Simulation summary

crystal  symmetry  system  observed  theory  result
Ti2Cu3  P4/nmm  -  -  HLE17  near-Fermi-level density of states (DOS, window half-width ≈ 0.2 eV) 0.543 states/eV per atom; DOS spin polarization near EF 4.95 %; maximum local spin moment 0.824 μB
PtCuPTe2  Cmc21  (100) in-plane biaxial strain of +2%, no out-of-plane cell relaxation  -  OFR2  near-Fermi-level density of states (DOS, window half-width ≈ 0.2 eV) 0.270 states/eV per atom
HfIr5Al4  P4/mmm  +1.5% uniaxial strain along [001]  -  DFT-HSE06  near-Fermi-level density of states (DOS, window half-width ≈ 0.2 eV) 0.120 states/eV per atom
CuAuSn  I4/mmm  under biaxial strain of +1% in the (001) plane  -  v2-sregTM  near-Fermi-level density of states (DOS, window half-width ≈ 0.2 eV) 0.303 states/eV per atom
PtPdSb4  P4/mmm  -  -  DFT-PBEsol  near-Fermi-level density of states (DOS, window half-width ≈ 0.2 eV) 0.303 states/eV per atom
Ge2S2SeTe  Pm  under biaxial strain of +1.5% in the (100) plane  -  r²SCAN+D3(BJ)  near-Fermi-level density of states (DOS, window half-width ≈ 0.2 eV) 0.247 states/eV per atom; mean biaxial stress (tension positive) 2.085 GPa
ZrTiCoIn  P4mm  -  -  PBEsol+SOC  near-Fermi-level density of states (DOS, window half-width ≈ 0.2 eV) 1.000 states/eV per atom
CuGa2Te4  P-42m  -  -  rMGGAC  near-Fermi-level density of states (DOS, window half-width ≈ 0.2 eV) 0.533 states/eV per atom
MgSn2Bi2  Cmc21  -  -  r²SCAN-L  near-Fermi-level density of states (DOS, window half-width ≈ 0.2 eV) 0.416 states/eV per atom
Ti2TaSn  P42/mmc  under biaxial strain of -1% in the (001) plane  -  DFT-r2SCAN  near-Fermi-level density of states (DOS, window half-width ≈ 0.2 eV) 1.542 states/eV per atom; energy relative to the unstrained structure 3.155 meV/atom; mean biaxial stress (tension positive) -2.905 GPa
Ba4In  I4/m  -  -  DFT-r2SCAN  near-Fermi-level density of states (DOS, window half-width ≈ 0.2 eV) 0.942 states/eV per atom; VRH shear modulus G 6.33 GPa; modulus of elasticity (Hill average) 15.94 GPa; elastic constant C11 14.67 GPa; elastic constant C12 9.06 GPa; elastic constant C13 6.74 GPa
Cr8Pt  I4/mmm  -  -  DFT-r2SCAN  near-Fermi-level density of states (DOS, window half-width ≈ 0.2 eV) 0.993 states/eV per atom; VRH shear modulus G 102.6 GPa; modulus of elasticity (Hill average) 273.2 GPa; elastic constant C11 405.4 GPa; elastic constant C12 202.0 GPa; elastic constant C13 196.5 GPa
MoCl3  Pm-3m  at 1.5 GPa  -  DFT-r2SCAN  near-Fermi-level density of states (DOS, window half-width ≈ 0.2 eV) 1.136 states/eV per atom; ⟨vF⟩ 3.706 10⁵ m/s
Y5NiSe4  I4/m  -  -  DFT (LDA)  near-Fermi-level density of states (DOS, window half-width ≈ 0.2 eV) 0.698 states/eV per atom
Hf3Ge2  P4/mbm  at 2.5 GPa  -  DFT-r2SCAN  near-Fermi-level density of states (DOS, window half-width ≈ 0.2 eV) 0.611 states/eV per atom
B19 TiAu  -  -  ordered moment = 0.15 μB (orthorhombic Pmma, for Ti, neutron diffraction)  DFT (LDA)  near-Fermi-level density of states (DOS, window half-width ≈ 0.2 eV) 1.286 states/eV per atom; ⟨vF⟩ 2.449 10⁵ m/s; DOS spin polarization near EF 2.41 %; maximum local spin moment 0.240 μB
ZrGa6  Fm-3m  -  -  DFT (LDA)  near-Fermi-level density of states (DOS, window half-width ≈ 0.2 eV) 0.451 states/eV per atom
Sr2AuHg3  Imm2  -  -  DFT-PBEsol  near-Fermi-level density of states (DOS, window half-width ≈ 0.2 eV) 0.627 states/eV per atom
Hf4BP3  Pm-3m  at 6 GPa  -  PBEsol+SOC  near-Fermi-level density of states (DOS, window half-width ≈ 0.2 eV) 0.359 states/eV per atom
YCo5  P6/mmm  -  ordered moment = 1.72 μB (for Co, polarized neutron diffraction)  DFT-PBEsol  near-Fermi-level density of states (DOS, window half-width ≈ 0.2 eV) 1.575 states/eV per atom; DOS spin polarization near EF -76.54 %; maximum local spin moment 1.459 μB
TiCrP  P-62m  -  -  DFT-HSE06  near-Fermi-level density of states (DOS, window half-width ≈ 0.2 eV) 0.325 states/eV per atom
LaAg2Pb2  I4/mmm  -  -  DFT-PBEsol  near-Fermi-level density of states (DOS, window half-width ≈ 0.2 eV) 0.282 states/eV per atom
LiB  P63/mmc  -  -  DFT-r2SCAN  near-Fermi-level density of states (DOS, window half-width ≈ 0.2 eV) 0.152 states/eV per atom
V3Cr3Ge2  R32  -  -  MS-B86bl  near-Fermi-level density of states (DOS, window half-width ≈ 0.2 eV) 0.489 states/eV per atom
Pt5CuP  P4/mmm  under biaxial strain of -0.75% in the (001) plane  -  vdW-DF-C09  near-Fermi-level density of states (DOS, window half-width ≈ 0.2 eV) 0.729 states/eV per atom; energy relative to the unstrained structure 1.657 meV/atom; mean biaxial stress (tension positive) -2.492 GPa
Hf3CoNi2Si3  P3m1  under uniaxial strain of +1.5% in the [0001] direction  -  DFT-r2SCAN  near-Fermi-level density of states (DOS, window half-width ≈ 0.2 eV) 0.566 states/eV per atom; energy relative to the unstrained structure 1.734 meV/atom; longitudinal stress in uniaxial tension (+) or compression (−) 2.219 GPa
TiAg  I41/amd  -  -  DFT-PBEsol  near-Fermi-level density of states (DOS, window half-width ≈ 0.2 eV) 1.097 states/eV per atom; ⟨vF⟩ 2.320 10⁵ m/s; DOS spin polarization near EF 56.76 %; VRH shear modulus G 46.39 GPa; modulus of elasticity (Hill average) 123.4 GPa; maximum local spin moment 1.152 μB
perovskite SrVO3  -  [110] axis strained by +1.5%, remaining dimensions unchanged  -  DFT-PBEsol  near-Fermi-level density of states (DOS, window half-width ≈ 0.2 eV) 0.325 states/eV per atom; DOS spin polarization near EF 10.98 %; energy relative to the unstrained structure 2.471 meV/atom; longitudinal stress in uniaxial tension (+) or compression (−) 5.130 GPa
CuAl2  I4/mmm  -  -  DFT (LDA)  near-Fermi-level density of states (DOS, window half-width ≈ 0.2 eV) 0.331 states/eV per atom; ⟨vF⟩ 11.76 10⁵ m/s
Ti3Ru2Mg3  P-62m  -  -  DFT-PBEsol  near-Fermi-level density of states (DOS, window half-width ≈ 0.2 eV) 0.874 states/eV per atom
La5InSe4  I4/m  -  -  DFT-HSE06  near-Fermi-level density of states (DOS, window half-width ≈ 0.2 eV) 0.342 states/eV per atom
Pt2Al3  P63/mmc  -  -  r²SCAN-L  near-Fermi-level density of states (DOS, window half-width ≈ 0.2 eV) 0.416 states/eV per atom